First-principles data

ordered Hf0.5Zr0.5Si0.5Ge0.5O4 (I-4); DFT-PBEsol; conduction-band effective mass 1.46 m_0
Li6MnCl8 (Fm-3m); DFT (LDA); largest local spin magnetic moment μ_spin 4.503 μ_B
wurtzite AlP(10-10) surface, film 6.7 angstroms in thickness; DFT-PBE; average distance from each atom to its closest neighbor 2.318 Å; extent of the slab's atomic coordinates along the surface normal 4.907 Å; shortest interatomic distance 2.275 Å
ordered Sr0.5Ca0.5Cd2Sb2(010) surface (C2/m), film 9.4 angstroms in thickness; AM05; valence band maximum below the vacuum level 3.82 eV
GeSe2 (Pa-3); DFT-PBEsol; mean atomic volume 24.2 A^3/atom
NiAs-type CrSb(11-20) surface, film 6.0 angstroms in thickness; DFT-PBEsol; vacuum work function 4.39 eV
Zn2PI (P3m1), (11-20) surface, 6.1 Å film; DFT-PBEsol; average distance from each atom to its closest neighbor 2.357 Å; extent of the slab's atomic coordinates along the surface normal 4.440 Å; shortest interatomic distance 2.227 Å
MnFe3(010) surface (Cmmm), film 6.0 angstroms in thickness; DFT-PBE (remark: doubtful); magnetic moment per atom 2.09 μB per atom
Rb2KAsCl6 (Fm-3m); SevenNet-l3i5+D3(BJ) (machine-learned potential); C11 47.91 GPa; C12 5.59 GPa; C44 -3.04 GPa; highest phonon frequency at q = 0 for the cell used in the calculation 278.9 cm^-1
SnSeS (P2/m); r2SCAN+rVV10; mean atomic volume 24.8 A^3/atom
TiCrC2 (R-3m); MACE-MPA-0 (machine-learned potential); C44 198.1 GPa; Voigt-Reuss-Hill Poisson ratio ν_VRH 0.247; isotropic aggregate V_P 9.303 km s⁻¹; aggregate shear-wave velocity V_S 5.389 km s⁻¹; θ_D from the mean sound velocity 859.0 K
epsilon-InSe, nanosheet, 3 monolayers; PBE+D3(BJ); conduction band minimum below the vacuum level 4.66 eV; vs experiment: InSe (layered, R3m): electron affinity = 4.45 eV (few layers)
EuCd2As2 (P-3m1); SevenNet-l3i5 (machine-learned potential); E_form -0.64 eV per atom
MgAg (R-3m); PET-MAD-S 1.6 (machine-learned potential) (remark: without LO-TO splitting); highest optical phonon frequency at Γ 221 cm^-1
beta-Sn(001) surface (I4_1/amd), film 8.9 angstroms in thickness; DFT-PBE; average distance from each atom to its closest neighbor 3.021 Å; extent of the slab's atomic coordinates along the surface normal 6.316 Å; shortest interatomic distance 2.962 Å
Mo3S4SeTe (Cm), nanosheet, 1 monolayer; PET-OMat-S+D3(BJ) (machine-learned potential); E_form -0.73 eV per atom
ordered CuI0.5Br0.5 (P-4m2); r2SCAN+D3(BJ) (remark: doubtful: it includes the strain energy of another functional's geometry); formation energy referenced to the F-43m phases of CuI and CuBr 8.852 meV per atom
K2Y2SO3 (Pm); DFT-PBEsol (remark: doubtful); conduction-band effective mass 0.54 m_0
Y2ScAlO6(11-20) surface (P-6m2), film 7.0 angstroms in thickness; WC; conduction band minimum below the vacuum level 1.75 eV
NaMo3S3 (P6_3/m), cadmium-for-sodium substitution, substitution level 1/4; AM05 (remark: doubtful: it includes the strain energy of another functional's geometry); substitutional energy 1.94 eV
AgBiSCl2(100) surface (Cmcm), film 8.0 angstroms in thickness; DFT-PBEsol; surface energy γ 0.27 J/m^2
LiIr (P-6m2); DFT-PBEsol; density of states N(E) averaged over approximately E_F ± 0.2 eV 0.634 states/eV per atom
rock-salt SrTe (Fm-3m), Zn substituting for Sr, 1 in 16; DFT (r2SCAN); substitutional energy 4.20 eV
ilmenite-type MgSnO3 (R-3), (0001) surface, 19.0 Å film; MACE-MPA-0 (machine-learned potential); surface energy γ 1.01 J/m^2
Sc2Ge2S5, bromine-for-sulfur substitution (next to 3 Sc) in a sheet, substitution level 1/20; DFT-PBEsol (remark: doubtful: the moment doesn't fit the electron count, so bands are partly filled on this k-mesh); total magnetic moment per cell 0.556 μ_B; largest local spin magnetic moment μ_spin 0.091 μ_B
ordered Na0.5Li0.5SbSe2(010) surface (Cm), film 11.5 angstroms in thickness; DFT (LDA); conduction band minimum below the vacuum level 4.53 eV
ordered Cd0.5Zn0.5S0.5Se0.5 (P3m1); PBE0@PBE; calculated minimum direct band gap 2.934 eV; vs experiment: Cd0.5Zn0.5S0.5Se0.5 (wurtzite, P63mc): band gap = 2.43 eV (film, 300 K, optical transmission)
InGa2PAs2(100) surface (Imm2), film 6.1 angstroms in thickness; DFT-PBE; conduction band minimum below the vacuum level 4.60 eV
TaW(100) surface (Cmmm), film 8.1 angstroms in thickness; EAM (force field); surface energy γ 2.65 J/m^2
GdAl2GaO6 (Cm); DFT-PBEsol (remark: doubtful: the cell and its end members may not have kept one structure); formation energy referenced to the C2/m phases of AlGaO3 and GdAlO3 92.23 meV per atom
CaHfIrZn (F-43m); DFT-PBEsol; B_0 119 GPa
Li2S3 (Cmc2_1); DFT-PBEsol; conduction-band effective mass 0.59 m_0